When Al3Rh (Pm-3m) is calculated with PET-OMat-S (machine-learned potential), the longitudinal acoustic velocity (polycrystalline average) is 6.264 km s⁻¹, the vt (polycrystal) is 3.108 km s⁻¹ and the θD from the mean sound velocity is 425.7 K. We ran GGA-PBEsol on antifluorite sodium sulfide (Fm-3m) ((110) in-plane biaxial strain of +1.5%) and found that its longitudinal acoustic velocity (polycrystalline average) is 5.246 km s⁻¹, its vt (polycrystal) is 3.103 km s⁻¹ and its θD from the mean sound velocity is 358.2 K. When B2 CoGa (Pm-3m) is calculated with MACE-MPA-0 (machine-learned potential), the longitudinal acoustic velocity (polycrystalline average) is 5.598 km s⁻¹, the vt (polycrystal) is 2.925 km s⁻¹ and the θD from the mean sound velocity is 426.0 K. When AlAu2Li (Fm-3m) is calculated with PET-OMAD-S (machine-learned potential), the longitudinal acoustic velocity (polycrystalline average) is 3.561 km s⁻¹, the vt (polycrystal) is 1.741 km s⁻¹ and the θD from the mean sound velocity is 236.4 K. When NaCl-type calcium sulfide ((001) in-plane biaxial strain of +1.6%) is calculated with GGA-PBEsol, the longitudinal acoustic velocity (polycrystalline average) is 6.427 km s⁻¹, the vt (polycrystal) is 3.894 km s⁻¹ and the θD from the mean sound velocity is 451.0 K. We ran PET-OMAD-S (machine-learned potential) on half-Heusler LuPdSb (F-43m) and found that its longitudinal acoustic velocity (polycrystalline average) is 3.800 km s⁻¹, its vt (polycrystal) is 2.016 km s⁻¹ and its θD from the mean sound velocity is 238.2 K. When Cu3Au-type Pd3Sn is calculated with rev-vdW-DF2, the longitudinal acoustic velocity (polycrystalline average) is 4.515 km s⁻¹, the vt (polycrystal) is 2.256 km s⁻¹ and the θD from the mean sound velocity is 295.3 K. When purple plague (AuAl2) is calculated with PET-OMAD-S (machine-learned potential), the longitudinal acoustic velocity (polycrystalline average) is 4.415 km s⁻¹, the vt (polycrystal) is 2.171 km s⁻¹ and the θD from the mean sound velocity is 276.8 K. In experiments on it, the Debye temperature is 192 K (from 197Au recoil-free fraction, Mössbauer recoil-free fraction). We ran GGA-PBE on KH (Fm-3m) and found that its longitudinal acoustic velocity (polycrystalline average) is 4.403 km s⁻¹, its vt (polycrystal) is 2.711 km s⁻¹ and its θD from the mean sound velocity is 312.9 K. We ran PET-OMAD-S (machine-learned potential) on niobium iron antimonide half-Heusler and found that its longitudinal acoustic velocity (polycrystalline average) is 5.317 km s⁻¹, its vt (polycrystal) is 2.850 km s⁻¹ and its θD from the mean sound velocity is 368.1 K. In experiments on it, the Debye temperature is 375 K (polycrystal, calorimetric, C/T vs T² fit below 11 K). We ran PET-OMAD-S (machine-learned potential) on Ga4N3Sb (P-43m) and found that its longitudinal acoustic velocity (polycrystalline average) is 5.624 km s⁻¹, its vt (polycrystal) is 3.068 km s⁻¹ and its θD from the mean sound velocity is 413.4 K. When Sn2SiO4 (Fd-3m) is calculated with GGA-PBEsol, the longitudinal acoustic velocity (polycrystalline average) is 5.409 km s⁻¹, the vt (polycrystal) is 2.145 km s⁻¹ and the θD from the mean sound velocity is 302.1 K. When rock-salt AgBr (Fm-3m) is calculated with GGA-PBEsol, the longitudinal acoustic velocity (polycrystalline average) is 3.119 km s⁻¹, the vt (polycrystal) is 1.238 km s⁻¹ and the θD from the mean sound velocity is 147.2 K. Experiment gives it a longitudinal speed of sound of 3.06 km/s (low temperature, LA phonon velocity near zone centre) and a Debye temperature of 144 K. When C3CaMg2N6 (C2/m) is calculated with GGA-PBEsol, the longitudinal acoustic velocity (polycrystalline average) is 7.260 km s⁻¹, the vt (polycrystal) is 3.312 km s⁻¹ and the θD from the mean sound velocity is 487.2 K. We ran GGA-PBE on AlB3N4 (P-43m) and found that its longitudinal acoustic velocity (polycrystalline average) is 13.57 km s⁻¹, its vt (polycrystal) is 8.396 km s⁻¹ and its θD from the mean sound velocity is 1436 K. When C3Ge5 (P-43m) is calculated with GFN1-xTB (tight binding), the longitudinal acoustic velocity (polycrystalline average) is 6.266 km s⁻¹, the vt (polycrystal) is 3.568 km s⁻¹ and the θD from the mean sound velocity is 475.5 K.